DFT results

TiBeN2 (space group No. 156)
functional: r²SCANh
theoretical band gap: 2.16 eV

YPtSi (space group Imm2)
functional: DFT-r2SCAN
magnetic moment: 0.00 μB/atom

HfCuGe (space group P-62m)
functional: DFT-r2SCAN
density: 11.01 g/cm³
energy above competing phases: 89 meV/atom
cohesive energy: 5.17 eV/atom
states at Fermi level: 0.60 per eV per atom

Rb2HgNiCl6 (space group I4/mmm)
functional: DFT-HSE06
theoretical band gap: 2.07 eV

GaRe2Ta2 (space group No. 166)
functional: DFT-r2SCAN
volume: 15.9 Å³/atom

Tc2MgC (space group No. 194)
functional: the learned potential PET-MAD, at its own relaxed structure and not DFT's
volume, as a learned potential alone relaxes it: 12.97 Å³ per atom
formation energy, as a learned potential alone relaxes it: 0.152 eV per atom
energy above rivals, as a learned potential alone relaxes it: 205 meV per atom

AgLuO2 (space group No. 194)
functional: DFT-HSE06
magnetic moment: 0.00 μB/atom

nickel arsenic sulfide (space group No. 198), NM calculation
functional: DFT-r2SCAN
volume: 15.2 Å³/atom
measured: NiAsS (P213): volume 15.34 Å³/atom (diffraction)

Sn2AuCs2 (space group No. 82)
functional: DFT-r2SCAN
density: 5.22 g/cm³
energy above competing phases: 81 meV/atom
cohesive energy: 2.58 eV/atom

Sr2Mg2Pd6Pt3Al6 (space group R-3m)
functional: DFT-PBE
density: 7.96 g/cm³
energy above competing phases: 51 meV/atom
cohesive energy: 4.29 eV/atom
states at Fermi level: 0.44 per eV per atom

MnRbClF3 (space group No. 189)
functional: r²SCAN+U
volume: 20.4 Å³/atom

Pu3Ru2Pb (space group P4/mmm)
functional: DFT-PBE
magnetic moment: 1.45 μB/atom